Calculated properties

Calculations on NaAu3S2 (C2/m) with PET-MAD-S 1.6 (machine-learned potential) (remark: without LO-TO splitting) yield a highest zone-center phonon frequency of 359 cm-1.
With GGA-PBEsol, we obtain for Zn₂HgSeTe₂ (I-4m2, no. 119) (remark: without LO-TO splitting) a highest zone-center phonon frequency of 191 cm-1.
With GGA-PBE, we obtain for hafnium niobium oxide (Hf₃NbO₈) (P-4m2, no. 115) (remark: without LO-TO splitting) a highest zone-center phonon frequency of 661 cm-1.
With EAM (force field), we obtain for TaMo (Cmmm) (+0.75% biaxial strain in the (100) plane) (remark: without LO-TO splitting) a highest zone-center phonon frequency of 220 cm-1.
With PET-MAD-S 1.6 (machine-learned potential), we obtain for SiGe (Pmma, no. 51) (+3.6% uniaxial strain along [001]) (remark: without LO-TO splitting) a highest zone-center phonon frequency of 470 cm-1. Measurements on Si0.5Ge0.5 (diamond-type random alloy, Fd-3m) find a highest zone-centre phonon of 490 cm⁻¹ (film, 300 K, Raman scattering).
With r²SCAN, we obtain for rocksalt lithium chloride (+1% biaxial strain in the (001) plane) (remark: doubtful; without LO-TO splitting) a highest zone-center phonon frequency of 249 cm-1. When LiCl (Fm-3m) is measured, the highest zone-centre phonon is 201 cm⁻¹ (film, far-infrared transmission).
Calculations on Al₃PAs₂ (P3m1, no. 156) with MACE-MPA-0 (machine-learned potential) (remark: without LO-TO splitting) yield a highest zone-center phonon frequency of 419 cm-1.
With PBEsol+D3, we obtain for rocksalt indium(II) telluride (remark: without LO-TO splitting) a highest zone-center phonon frequency of 93 cm-1.